| compound | symmetry | case | functional | remark | result | measured |
|---|---|---|---|---|---|---|
| hexagonal KGeAsF2 | P-6m2 | at 1.5 GPa | PBE | - | volume 20.6 Å³/atom | - |
| BaMgF2Cl2 | Cm | - | PET-MAD-S 1.6 (machine-learned potential) | - | volume 21.2 Å³/atom | - |
| monoclinic Pt3NiGe2Si2 | Pm | - | revPBE | - | formation energy -0.47 eV/atom | - |
| In4AlNAs4 | Cm | - | PBEsol | - | volume 23.5 Å³/atom | - |
| tetragonal CdZn2PSb | P4mm | - | PET-OMat-S (machine-learned potential) | without LO-TO splitting | highest zone-center phonon frequency 209 cm-1 | - |
| orthorhombic AuInSn | Amm2 | uniaxially strained by -2% along [001] | PET-OMAD-S (machine-learned potential) | - | volume 23.9 Å³/atom | - |
| tetragonal Ba3ZrTi2O9 | P4mm | - | PBEsol | - | volume 13.3 Å³/atom | - |
| hexagonal Ca2AsH | P-6m2 | at 6 GPa | MACE-MPA-0 (machine-learned potential) | - | volume 25.2 Å³/atom | - |
| tetragonal LiAs | P4/mmm | - | vdW-DF | - | volume 17.7 Å³/atom | LiAs (P21/c): volume = 18.01 Å³/atom (diffraction) |
| 4H-Ge | P63/mmc | - | CHGNet 0.3.0 (machine-learned potential) | - | volume 23.9 Å³/atom | Ge (Fd-3m): volume = 22.63 Å³/atom (diffraction) |
| tetragonal La2GaAlO6 | P4/mbm | - | PBEsol | - | mean electron effective mass 0.59 m_e | - |
| monoclinic SnCSiO6 | P2 | - | MACE-MPA-0 (machine-learned potential) | - | formation energy -1.75 eV/atom | - |